Computed values

RPBE gives NbP (space group F-43m) a density of electronic states g(E) within roughly 0.2 eV on either side of the Fermi level of 1.025 states/eV per atom and a Fermi-surface average of vF of 3.068 10⁵ m/s.
rVV10 gives InAuB2C2 (space group P-3m1) a density of electronic states g(E) within roughly 0.2 eV on either side of the Fermi level of 0.364 states/eV per atom.
DFT-PBE predicts that MnP-type CrP (space group Pnma) (-1.5% biaxial strain in the (100) plane) has a density of electronic states g(E) within roughly 0.2 eV on either side of the Fermi level of 0.825 states/eV per atom, an E_strain of 6.417 meV atom⁻¹ and an avg. in-plane stress (+ = tension) of -5.739 GPa.
DFT (LDA) predicts that CdI2-type PtSe2 (+2% (0001) biaxial strain) has a density of electronic states g(E) within roughly 0.2 eV on either side of the Fermi level of 0.248 states/eV per atom, an E_strain of 9.965 meV atom⁻¹ and an avg. in-plane stress (+ = tension) of 4.110 GPa.
DFT-r2SCAN predicts that an isolated sheet of WPI (biaxial in-plane strain ε = -1.5%) (remark: doubtful) has a density of electronic states g(E) within roughly 0.2 eV on either side of the Fermi level of 0.552 states/eV per atom.
DFT (LDA) predicts that TlGaBi2 (space group P4/mmm) (at 6 GPa) (remark: doubtful) has a density of electronic states g(E) within roughly 0.2 eV on either side of the Fermi level of 0.405 states/eV per atom.
DFT-PBEsol predicts that α-Co (space group P6_3/mmc) (-0.8% (0001) biaxial strain) has a density of electronic states g(E) within roughly 0.2 eV on either side of the Fermi level of 0.834 states/eV per atom, an electron spin polarization in an energy window around EF of -63.65 %, a largest local magnetic moment (spin contribution) of 1.649 μ_B, an E_strain of 2.324 meV atom⁻¹ and an avg. in-plane stress (+ = tension) of -4.368 GPa. In experiments on unstrained Co (P63/mmc), the ordered moment is 1.71 μB (powder, for Co).
SCAN predicts that InBP2 (space group P3m1) has a density of electronic states g(E) within roughly 0.2 eV on either side of the Fermi level of 0.076 states/eV per atom.
AM05 predicts that AlBaSi (space group P-6m2) (-0.5% (0001) biaxial strain) has a density of electronic states g(E) within roughly 0.2 eV on either side of the Fermi level of 0.573 states/eV per atom, a Fermi-surface average of vF of 4.224 10⁵ m/s, an E_strain of 0.626 meV atom⁻¹ and an avg. in-plane stress (+ = tension) of -0.728 GPa.
DFT-PBEsol predicts that VH2 (space group Fm-3m) (on the lattice of TiH2) (remark: doubtful: the average over energy may be far from the value at the Fermi level itself, and can even change the other way) has a density of electronic states g(E) within roughly 0.2 eV on either side of the Fermi level of 0.562 states/eV per atom.
vdW-DF-C09 predicts that ZnCdO2 (space group P4/mmm) has a density of electronic states g(E) within roughly 0.2 eV on either side of the Fermi level of 0.072 states/eV per atom.
PBE+D3 predicts that AuLi3 (space group Fm-3m) has a density of electronic states g(E) within roughly 0.2 eV on either side of the Fermi level of 0.304 states/eV per atom and a Fermi-surface average of vF of 7.693 10⁵ m/s.
DFT-r2SCAN predicts that NaSi (space group Fm-3m) has a density of electronic states g(E) within roughly 0.2 eV on either side of the Fermi level of 0.701 states/eV per atom and a Fermi-surface average of vF of 6.766 10⁵ m/s.
DFT-PBEsol predicts that AlTiO3 (space group R32) (remark: doubtful: the average over energy may be far from the value at the Fermi level itself, and can even change the other way) has a density of electronic states g(E) within roughly 0.2 eV on either side of the Fermi level of 0.408 states/eV per atom.
DFT (LDA) predicts that SnAu2InAg (space group P3m1) (at a pressure of 2 GPa) has a density of electronic states g(E) within roughly 0.2 eV on either side of the Fermi level of 0.347 states/eV per atom.
WC predicts that FeLi2Te2 (space group P-4m2) (remark: not the ground state) has a density of electronic states g(E) within roughly 0.2 eV on either side of the Fermi level of 0.982 states/eV per atom, an electron spin polarization in an energy window around EF of -96.63 % and a largest local magnetic moment (spin contribution) of 3.304 μ_B.
DFT-PBEsol predicts that Cd3In (space group Pm-3m) has a density of electronic states g(E) within roughly 0.2 eV on either side of the Fermi level of 0.333 states/eV per atom, a Fermi-surface average of vF of 14.50 10⁵ m/s, an arithmetic mean of the Voigt and Reuss shear moduli of 6.32 GPa, an E_Hill of 18.30 GPa, a single-crystal elastic constant C11 of 88.38 GPa and a single-crystal elastic constant C12 of 41.98 GPa.
DFT-PBEsol gives CrMo3N4 (space group P2/m) a density of electronic states g(E) within roughly 0.2 eV on either side of the Fermi level of 0.554 states/eV per atom and a largest local magnetic moment (spin contribution) of 0.000 μ_B.
DFT (LDA) predicts that Cu6PtCo (space group P-6m2) has a density of electronic states g(E) within roughly 0.2 eV on either side of the Fermi level of 0.848 states/eV per atom, an electron spin polarization in an energy window around EF of -58.33 % and a largest local magnetic moment (spin contribution) of 1.334 μ_B.
PW91 gives CuW (space group P4/nmm) (+0.8% (100) biaxial strain) a density of electronic states g(E) within roughly 0.2 eV on either side of the Fermi level of 0.540 states/eV per atom and a Fermi-surface average of vF of 3.947 10⁵ m/s.
DFT-PBE predicts that Sr2TlAsCl2 (space group P-6m2) (using the KSr2AsCl2 cell parameters) has a density of electronic states g(E) within roughly 0.2 eV on either side of the Fermi level of 0.510 states/eV per atom.
DFT-PBE predicts that BiAlCo2 (space group P2_1) (-0.5% axial strain in the [010] direction) (remark: doubtful) has a density of electronic states g(E) within roughly 0.2 eV on either side of the Fermi level of 0.588 states/eV per atom.
SCAN predicts that Mo3C2 (space group P6_3/mmc) has a density of electronic states g(E) within roughly 0.2 eV on either side of the Fermi level of 0.572 states/eV per atom.
optB88-vdW gives NiAs-type BiNi (+2% strain along the [0001] axis, no transverse cell relaxation) a density of electronic states g(E) within roughly 0.2 eV on either side of the Fermi level of 0.675 states/eV per atom, a Fermi-surface average of vF of 6.019 10⁵ m/s, an E_strain of 2.899 meV atom⁻¹ and a uniaxial stress (tension positive) of 2.287 GPa.